Computed values

1. cubic LuTaOs2 [Fm-3m]: r2SCAN volume per atom 16.9 A^3/atom
2. AFI-SiO2 (250 K, 1 bar): PBE-D3(BJ) lattice energy relative to the quartz form 9.4 kJ/mol per T
3. orthorhombic SiS2 [I212121]: r2SCAN volume per atom 21.6 A^3/atom [observed: SiS2 (I-42d): volume = 21.34 Å³/atom (diffraction)]
4. tetragonal Hg5In5Sb6Te4 [P-4m2]: PBE formation energy per atom -0.11 eV per atom
5. 4H-PbI2: r²SCAN+rVV10 D_calc 6.01 g/cm3, energy relative to the most stable decomposition products -732 meV atom⁻¹, atomisation energy per atom 2.74 eV per atom [observed: PbI2 (P-3m1): cohesive energy = 139.7 kcal/mol; PbI2 (hexagonal, P-3m1): density = 6160 kg/m³ (298 K)]
6. tetragonal CdBr2 [I-42d]: r²SCAN+rVV10 calculated band-gap energy 3.01 eV [observed: CdBr2 (R-3m): band gap = 4.5 eV]
7. tetragonal GdCu2Sn2 [P4/nmm]: r2SCAN formation energy per atom -0.37 eV per atom
8. tetragonal LaNi2Si2 [I4/mmm], (103) facet, no spin: r²SCAN+rVV10 surface energy σ 1.67 J/m^2
9. Pd on Pt(111) at 200 °C: PBE centre of gravity of the d band -1.88 eV, energy change of the most favourable swap with the second atomic layer -0.05 eV, M–CO stretching frequency of atop CO 464 1/cm, desorption temp. 538 K
10. ZnTe:As ([As] = 10^17.5 cm⁻³, growth temperature 500 °C, anion share 0): r²SCAN (remark: in holes, at the solubility limit) log₁₀(doping limit/cm⁻³) 19.61
11. ZrO2: monoclinic ZrO2 with 1 N and 3 H added, and 2 O removed, in charge state +2, structure 83e433: PBEsol energy difference ΔE with respect to the starting configuration -0.63 eV
12. tetragonal ThCo2Ge2 [I4/mmm]: r2SCAN highest magnetic moment on any atom 0.99 μ_B, magnetic polarization J 0.25 T, absolute DOS spin polarization at E_F 7 %, energy advantage of parallel spin alignment over the best alternative arrangement 8 meV per magnetic atom